magnesium-doped c-AlN with a doping level of 10^16 cm⁻³, grown in 10^−1 bar of hydrogen at 1100 °C (anion share 0.8) and post-annealed at 1100 °C was studied in our DFT code (r2SCAN) (remark: hydrogen from H2 or its compound with the anion, whichever gives it the lower chemical potential), where its EF(300 K) equals 0.302 eV and its thermodynamic supersaturation equals -0.949 eV.
Within VASP (PBE, full mesh), Se impurity in Si (thickness 4 µm, doping 1e15 cm⁻³) is found to have a first defect level above the valence band maximum of 0.382 eV, a last defect level's depth below Ec of 0.433 eV and a log₁₀ of the dark current density J_dark of -16.6 A/cm².
LuMgIn [No. 189] was studied in DFT-PBE, where its formation energy equals -0.32 eV per atom.
Within DFT-r2SCAN, Al23O27N5 [No. 160] is found to have a magnetization M of 0.00 μB per atom.
Pb2InBr5 [No. 140] was studied in DFT-HSE06, where its calculated band gap equals 3.28 eV.
Within DFT-r2SCAN, α-lithium gallate is found to have a crystal density of 5.13 g/cm³, a signed distance to the hull of all other phases (positive above) of 38 meV atom⁻¹ and a cohesive energy of the solid of 4.70 eV per atom. Experiment gives LiGaO2 (orthorhombic, class 2mm, Pna21) a density of 4.19 g/cm³.
Within DFT-r2SCAN, PtCu8 [No. 139] is found to have a formation energy of -0.07 eV per atom.
Within DFT-r2SCAN, Rb2Pb(SeO3)2 [No. 166] is found to have a formation energy of -1.37 eV per atom.
The (0001) surface of Hf2N [P-3m1] was studied in DFT-r2SCAN, where its E_surf equals 2.41 J/m2.
Within r2SCAN+rVV10, ThP2 [P21/m] is found to have a crystal density of 7.23 g/cm³, a cohesive energy of the solid of 5.75 eV per atom and a total density of states (TDOS) at EF of 0.095 per eV per atom.
Within DFT-HSE06, Li4TaO4F [No. 12] is found to have a calculated lowest direct bandgap of 4.54 eV.
CdSeO4 [I41/a] was studied in DFT-r2SCAN, where its crystal density equals 5.89 g/cm³, its signed distance to the hull of all other phases (positive above) equals 13 meV atom⁻¹ and its cohesive energy of the solid equals 3.47 eV per atom.
Within DFT-r2SCAN, yttrium oxyfluoride (YOF) [No. 164] is found to have a crystal density of 5.08 g/cm³, a signed distance to the hull of all other phases (positive above) of 25 meV atom⁻¹ and a cohesive energy of the solid of 6.80 eV per atom. In the lab, YOF (rhombohedral, R-3m) shows a density of 5.23 g/cm³ (powder, X-ray density, X-ray diffraction).
Within r2SCAN+rVV10, SrEuBr2F2 [No. 99] is found to have a formation energy of -3.38 eV per atom.
Within r2SCAN+rVV10, TlCu4Se3 [P4/mmm] is found to have a magnetization M of 0.00 μB per atom.
Within DFT-r2SCAN, Zr4Ir2In5 [P2/m] is found to have a crystal density of 9.37 g/cm³, a signed distance to the hull of all other phases (positive above) of 31 meV atom⁻¹, a cohesive energy of the solid of 5.07 eV per atom and a total density of states (TDOS) at EF of 0.36 per eV per atom.
Within DFT-HSE06, W2O5Cl2 [No. 42] is found to have a calculated lowest direct bandgap of 3.38 eV.
Within the study of doping limits (r2SCAN+rVV10, against HSE06's band edges), Ag2BrCl [No. 166] is found to have an E_pin(p-type) − E_VBM of 0.22 eV, an n-type Fermi-level limit below EC of 0.83 eV and a lower of the two doping limits, each measured into the gap from its band edge of 0.22 eV.
The (0001) surface of TlHfTeSe [P3m1] was studied in r2SCAN+rVV10, where its E_surf equals 0.29 J/m2.
Y2NiIn [No. 26] was studied in DFT-r2SCAN, where its formation energy equals -0.46 eV per atom.
Be7Te5Se2 [P21] was studied in DFT-HSE06, where its formation energy equals -0.60 eV per atom.
Within r2SCAN+rVV10, Ag5Ga5Te6S4 [No. 21] is found to have a V/N of 26.3 Å³/atom.
Within DD-r2SCANH with spin-orbit coupling, cesium hexafluoroaurate (CsAuF6) [No. 216] is found to have an Eg^dir − Eg (DD-r2SCANH) of 0.03 eV.
Within DFT-r2SCAN, RbPd2S2 [No. 139] is found to have a crystal density of 5.38 g/cm³, a signed distance to the hull of all other phases (positive above) of 247 meV atom⁻¹, a cohesive energy of the solid of 3.50 eV per atom and a total density of states (TDOS) at EF of 0.97 per eV per atom.
Within band alignment in DD-RSH-CAM (as a correction to r2SCAN+rVV10), the (01-12) surface of PbZnF6 [R-3] (against: GaN) is found to have a DD-RSH-CAM barrier height Φe for electrons coming from GaN of -3.63 eV, a hole injection barrier from GaN (DD-RSH-CAM) of 7.39 eV and a limiting band offset for confining carriers in GaN (DD-RSH-CAM) of -3.63 eV.
Within r2SCAN+rVV10, zirconium monochloride (ZrCl) [No. 166] is found to have a V/N of 22.6 Å³/atom. As measured, it has a volume of 22.37 Å³/atom (diffraction).
Within r2SCAN+rVV10, Cs6S11 [No. 8] is found to have a calculated band gap of 1.31 eV.
Within DFT-r2SCAN, RaNiSi [No. 12] is found to have a magnetization M of 0.00 μB per atom.
Within HSE06, with the vacuum from r2SCAN+rVV10, the LuBiCl6 (10-11) surface [No. 148] (against: GaAs) is found to have an ionization potential from the HSE06 hybrid functional of 7.68 eV and an E_vac − EC (HSE06) of 3.05 eV.
La3Ti2N6 [No. 139] was studied in DFT-r2SCAN, where its V/N equals 14.6 Å³/atom.
Within r2SCAN, with faces that a learned potential relaxed and DFT didn't, Ba2H3I [No. 164] (face: (0 0 1)) is found to have an E_form of a 5 nm particle from MLFF-relaxed slabs not re-relaxed in DFT of -0.970 eV per atom.
zinc sulfate (ZnSO4) [No. 63] was studied in DFT-r2SCAN, where its formation energy equals -1.57 eV per atom. Experiment gives ZnSO4 (orthorhombic, Pnma) a formation enthalpy of -982.8 kJ/mol (298 K).